Computed values

PBEsol predicts that triclinic Ga2Si2S3O3 (P1, No. 1) has a lowest optical phonon frequency at Γ (imaginary shown as negative) of 87.10 cm^-1, a relative permittivity εr (electronic contribution, averaged over directions) of 5.917 and a directionally averaged long-wavelength refractive index of 2.432.

GAM predicts that tetragonal In2Ga2BAs5 (I-4m2, No. 119) (+4.5% strain applied along the [110] axis) has an energy difference ΔE with respect to the unstrained lattice of 10.19 meV atom⁻¹ and a longitudinal stress in uniaxial tension (+) or compression (−) of 3.128 GPa.

optB88-vdW predicts that tetragonal Ru3LiSi2 (P4/mmm, No. 123) (keeping the Ru3ZnSi2 lattice) has a density of states within about 0.2 eV of the Fermi energy of 0.730 states/eV per atom.

rMS-RPBEl predicts that BaTiAs2O8 (P-3) has an effective mass of electrons of 2.21 m_0.

r2SCAN gives monoclinic HgZnCdSe3 (Cc, No. 9) (+2% strain applied along the [010] axis) an energy difference ΔE with respect to the unstrained lattice of 1.717 meV atom⁻¹ and a longitudinal stress in uniaxial tension (+) or compression (−) of 1.027 GPa.

PBEsol predicts that MgCd2Zn2O5 (R3m) has a bulk modulus of 118 GPa.

rVV10 gives HfW4Se10 (P-3m1) an atomic volume of 22 A^3/atom.

MS2 predicts that tetragonal CdBe4S4Se (I-4m2, No. 119) has a computed E_gap of 3.2 eV.

HSE06 gives Na2CaGeCl6 (R3) a computed E_gap of 5.1 eV.

DD-PBE0 gives Al5PSb4 (I-4) (+2.4% biaxial strain in the (001) plane) a computed Eg^dir of 1.807 eV.

PET-MAD-S 1.6 (machine-learned potential) gives monoclinic Sr6AgN (C2/m, No. 12) a bulk modulus of 17 GPa.

r2SCAN gives NbWTiO9 (P3m1) (remark: doubtful) a density of states within about 0.4 eV of the Fermi energy of 0.406 states/eV per atom and a maximum site-projected spin moment of 0.628 μ_B.

PET-OMat-S (machine-learned potential) predicts that cubic ScPdPtZn (F-43m, No. 216) (remark: doubtful: the cell is unstable against strain in DFT) has a C11 of 121.2 GPa, a C12 of 136.6 GPa and a C44 of 55.52 GPa.

OFR2 gives Ba2GdSbO6 double perovskite a maximum site-projected spin moment of 6.627 μ_B.

HSE06 gives orthorhombic SrCaAu2Zn (Imm2, No. 44) (-1% strain applied along the [001] axis) a lowest optical phonon frequency at Γ (imaginary shown as negative) of 53.60 cm^-1.

PBEsol gives tetragonal La3LuNa4O4 (I4mm, No. 107) a lowest optical phonon frequency at Γ (imaginary shown as negative) of 53.30 cm^-1.

PBEsol gives tetragonal tetrapalladium sulfide (P-42_1c, No. 114) (+3.6% strain applied along the [100] axis) (remark: without LO-TO splitting) a highest phonon wavenumber at q = 0 (without LO–TO splitting) of 319 cm^-1.

HSE06 gives SrMgCu2 (R3m) a computed E_gap of 0.0 eV.

r2SCAN predicts that cubic Cu3AsS4 (P-43m, No. 215) has an atomic volume of 18 A^3/atom. As measured, Cu3AsS4 (Pmn21) has a volume of 18.37 Å³/atom (diffraction).

EAM (force field) gives TaNiCuAl (F-43m) a bulk modulus of 117 GPa.

rVV10 predicts that monoclinic SnPb3F4Br4 (Cm, No. 8) (-1.6% strain applied along the [010] axis) (remark: without LO-TO splitting) has a highest phonon wavenumber at q = 0 (without LO–TO splitting) of 344 cm^-1.

PBEsol gives rhombohedral Na2ScO6I (R-3, No. 148) a θD from elastic constants of 558.8 K.

PET-OMat-S+D3(BJ) (machine-learned potential) predicts that Mg2Al2S2Se3 (P-3m1) has a bulk modulus of 41 GPa.

r2SCAN predicts that tetragonal Mo2IrZn (P4/mmm, No. 123) has an E_f of 0.0 eV per atom.